DFT results

DFT-r2SCAN gives ZnPb4Se4Te in I4mm, #107 a cell volume per atom of 29.3 A^3/atom. DFT (LDA) predicts that C20H8S2 in P2_1/c, #14 has an electron effective mass m* of 7.07 m_0. DFT-HSE06 gives RbBaCl3 in R-3, #148 (on the lattice of RbPbCl3) a calculated E_gap of 6.69 eV. MACE-MPA-0 (machine-learned potential) gives Hf3Zr2In3 in Immm, #71 a cell volume per atom of 21.9 A^3/atom. DFT-r2SCAN predicts that W2IrRh3Al2 in Cmmm, #65 has a heat of formation of -0.65 eV/atom. DFT-r2SCAN predicts that ordered Zn4Al0.5Ga0.5 in C2/m, #12 (-0.5% biaxial strain in the (001) plane) has a lattice parameter a of 22.15 Å, a b-axis length of 2.839 Å, a c-axis lattice parameter of 4.692 Å, a crystallographic density Dx of 6.983 g/cm3, an average nearest-neighbor distance of 2.655 Å and a shortest Zn–neighbor distance in the first coordination shell of 2.628 Å. DFT-HSE06 gives Na2HgSnSSe3 in Cm, #8 a calculated minimum direct band gap of 1.653 eV. When C5H10N2O6 (P21) is measured, a = 6.641, b = 6.916, c = 9.05 Å (80 K, X-ray diffraction, on the paper's own axes). r2SCAN+D3(BJ) predicts that C5H10N2O6 in P2_1, #4 (at 4 GPa) has a lattice parameter a of 5.974 Å, a b-axis length of 6.549 Å, a c-axis lattice parameter of 8.811 Å, a crystallographic density Dx of 1.875 g/cm3, an average nearest-neighbor distance of 1.088 Å and a shortest O–neighbor distance in the first coordination shell of 0.996 Å. In experiments on ZnGeAs2 (I-42d), the volume is 22.40 Å³/atom (diffraction). PET-OMAD-S (machine-learned potential) predicts that ZnGeAs2 (zinc germanium arsenide) in Fdd2, #43 has a cell volume per atom of 22.4 A^3/atom. PBEsol+SOC predicts that RbFeGaF6 in P312, #149 (+2.4% shear strain between [0001] and [1-100]) has a net magnetic moment μ of 0.44 μB per atom. As measured, unstrained Fe (Im-3m) has an ordered moment of 2.2 μB (for Fe, neutron scattering). MVS gives bcc iron (-0.8% uniaxial strain along [111]) a density of electronic states g(E) within roughly 0.2 eV on either side of the Fermi level of 0.617 states/eV per atom, a ⟨vF⟩ of 5.051 10⁵ m/s, a spin polarization near the Fermi level of -62.93 % and a maximum local spin moment of 2.671 μ_B. MACE-MPA-0 (machine-learned potential) predicts that PdNiCu3 in C2/c, #15 has a cell volume per atom of 12.5 A^3/atom. PET-OMAD-S (machine-learned potential) predicts that Pt7Al in Fm-3m, #225 has a lowest optical phonon frequency at Γ (imaginary shown as negative) of 61.73 cm⁻¹. r2SCAN0 gives Sb3Cl14Br in I4/m (on the lattice of P3Cl14Br) a calculated E_gap of 2.33 eV. DFT-PBEsol gives AgF2H in R-3m, #166 a heat of formation of -1.27 eV/atom. When C6H12N3OP (R3m) is measured, the volume is 7.89 Å³/atom (diffraction). rVV10 predicts that C6H12N3OP in R3m has a cell volume per atom of 7.8 A^3/atom. HSE06+D3 gives ZrPtSSe3 in Cm, #8 a calculated E_gap of 1.17 eV. PET-OMat-S+D3(BJ) (machine-learned potential) gives SbAlBr6 in C2/m a lowest optical phonon frequency at Γ (imaginary shown as negative) of 19.82 cm⁻¹. WC gives Co3Pd in P-6m2, #187 (on the lattice of Co3Ni) a net magnetic moment μ of 1.27 μB per atom. In the lab, AuSe (C2/m) shows a volume of 23.11 Å³/atom (diffraction). DFT-r2SCAN gives AuSe in I4/m a cell volume per atom of 24.6 A^3/atom. Measurements on unstrained LiBiO3 (Pccn) find an optical gap of 1.7 eV (diffuse reflectance). DFT-PBEsol gives LiBiO3 (lithium bismuthate) in R3c, #161 (on the lattice of LiNbO3) a calculated minimum direct band gap of 1.187 eV. DFT-HSE06 gives wolframite-type NiMoO4 in P2/c (at 5 GPa) a cell volume per atom of 10.3 A^3/atom. DFT (LDA) gives Ag2Al in Cmcm, #63 a cell volume per atom of 15.7 A^3/atom. BEEF-vdW gives Ga13C2 in R-3m, #166 a cell volume per atom of 20.7 A^3/atom. BEEF-vdW gives C5H5I3GaN in P2_1/c, #14 a cell volume per atom of 22.1 A^3/atom. PET-OMat-S (machine-learned potential) gives ordered Ge0.5Sn0.5VC in I-4m2, #119 (remark: without LO-TO splitting) a highest-frequency Γ mode without LO–TO splitting of 601 cm⁻¹. DFT-PBEsol gives Fe2CoGe in F-43m a Poisson's ratio νH in the Hill approximation of 0.329, a vL (polycrystal) of 6.147 km/s, an aggregate shear-wave velocity VS of 3.100 km/s and a Debye temperature ΘD from the average sound velocity of 463.0 K. DFT-r2SCAN predicts that Cu2HgSiSeS2Te in Cm, #8 has a cell volume per atom of 22.2 A^3/atom. DFT-r2SCAN gives Ru2RhNi2Ga5 in R-3m (-0.5% uniaxial strain along [0001]) a density of electronic states g(E) within roughly 0.2 eV on either side of the Fermi level of 0.383 states/eV per atom, a strain-induced change in total energy of 0.250 meV per atom and a uniaxial stress (tension positive) of -1.199 GPa. Experiment gives unstrained SiO2 (P42/mnm) an optical gap of 8.75 eV (single crystal, 290 K, optical absorption threshold). MVS predicts that α-quartz silica (+1.5% shear strain between [0001] and [11-20]) has a calculated minimum direct band gap of 7.310 eV. PBEsol+SOC gives UGa in Cmmm, #65 (started as Cmmm) (remark: doubtful) a maximum local spin moment of 0.867 μ_B. DFT-r2SCAN gives YUBi2 in P4/mmm a heat of formation of -0.77 eV/atom.